In experiments on Sr2SnS3F2 (Pnma), a = 5.936, b = 18.842, c = 5.949 Å (diffraction, on the paper's own axes). At the HSE level, Sr2SnS3F2 [Pnma] shows a cell parameter a of 5.961 angstrom, a b lattice parameter of 18.965 angstrom and a lattice parameter c of 6.006 angstrom.
Experimentally, WC (P-6m2) has a = 2.906, c = 2.837 Å (X-ray diffraction). According to AM05, hexagonal tungsten monocarbide [P-6m2, No. 187] has a cell parameter a of 2.893 angstrom and a lattice parameter c of 2.823 angstrom.
In experiments on MgV2O6 (C2/m), a = 9.279, b = 3.502, c = 6.731 Å (powder, X-ray diffraction, on the paper's own axes). At the rVV10 level, brannerite-type magnesium metavanadate shows a cell parameter a of 9.472 angstrom, a b lattice parameter of 3.456 angstrom, a lattice parameter c of 6.858 angstrom and an interaxial angle β of 112.24 °.
Experiment gives Zr3N4 (I-43d) a = 6.74 Å (cubic (c-Zr3N4)). According to r2SCAN+rVV10, cubic trizirconium tetranitride has a cell parameter a of 6.756 angstrom.
Experiment gives BaZnF4 (Cmc21) a = 4.191, b = 14.513, c = 5.836 Å (10 K, diffraction, on the paper's own axes). According to vdW-DF3-opt2, barium zinc fluoride [Cmc21, No. 36] has a cell parameter a of 4.230 angstrom, a b lattice parameter of 14.483 angstrom and a lattice parameter c of 5.818 angstrom.
Experiment gives CeCu2Si2 (I4/mmm) a = 4.103, c = 9.926 Å (ThCr2Si2 type, polycrystal, cast sample, <200 ppm Fe, X-ray Guinier powder). According to RPBE, CeCu2Si2 [I4/mmm, No. 139] has a cell parameter a of 4.117 angstrom and a lattice parameter c of 9.930 angstrom.
Experimentally, RbTbSe2 (R-3m) has a = 4.22, c = 23.631 Å (153 K, diffraction). According to vdW-DF-cx, RbTbSe2 [R-3m, No. 166] has a cell parameter a of 4.190 angstrom and a lattice parameter c of 23.700 angstrom.
Experiment gives SrGa2S4 (Fddd) a = 12.222, b = 20.501, c = 20.843 Å (orthorhombic layered, single crystal, 293 K, Fddd setting, single-crystal XRD, on the paper's own axes). According to AM05, SrGa2S4 [Fddd] has a cell parameter a of 12.191 angstrom, a b lattice parameter of 20.489 angstrom and a lattice parameter c of 20.978 angstrom.